According to GGA-PBEsol, magnesium antimonide (P-3m1) (biaxially strained by -1.5% in the (0001) plane) has a lattice constant a of 4.484 Å and a lattice parameter c of 7.237 Å. Experiment gives Mg3Sb2 (trigonal A-type rare earth oxide structure, P-3m1) a = 4.56, c = 7.229 Å (powder XRD).
According to GGA-PBEsol, a lead metastannate(110) slab (Cmcm) (9.3 Å thick film) has a conduction band minimum below the vacuum level of 3.88 eV.
At the GGA-PBE level, a titanium-for-hafnium substitution in HfMoCN (P3m1) (1 in every 9 substituted) (remark: doubtful: it includes the strain energy of another functional's geometry) shows a ΔE_sub of -0.17 eV.
According to WC, CoAg (R-3m) has a net magnetization of 0.89 μB per atom.
According to r²SCAN+rVV10, a gallium-for-germanium substitution in SiGeO4 (Pnc2) (1 in every 4 substituted) has a total spin magnetic moment of the cell of 1 μB and a maximum local spin moment of 0.149 μB.
According to r²SCAN, an aluminum-for-gallium substitution in InCuGa2O4 (P-6m2) (1 in every 8 substituted) (remark: doubtful: it includes the strain energy of another functional's geometry) has a ΔE_sub of -2.83 eV.
According to GGA-PBEsol, Cs3Rb2Br2I3 (I4/mmm) has a lattice constant a of 5.191 Å and a lattice parameter c of 36.70 Å.
At the GGA-PBEsol level, GaScO3 (R-3) shows an isotropic shear modulus μ (Hill approximation) of 82.10 GPa, an isotropic Young's modulus in the Voigt–Reuss–Hill (VRH) scheme of 216.8 GPa, an elastic modulus C11 of 340.4 GPa, an elastic modulus C12 of 174.5 GPa, an elastic modulus C13 of 126.5 GPa and an elastic modulus C33 of 291.2 GPa.
At the PET-OMAD-S (machine-learned potential) level, a SrIn2As2(11-20) slab (P6_3/mmc) (6.5 Å thick film) shows an E_surf of 0.71 J/m^2.
According to r²SCAN+D3(BJ), an InAlPSb(11-20) slab (P3m1) (4.3 Å thick film) has a conduction band minimum below the vacuum level of 3.72 eV.
According to r²SCAN, an YPb2TaO6(010) slab (Amm2) (9.3 Å thick film) (remark: doubtful: it includes the strain energy of another functional's geometry) has an E_surf of 0.88 J/m^2.
According to GGA-PBE, the (110) surface of NbMn2Al (Fm-3m) (6.4 Å film) has an E_surf of 2.26 J/m^2.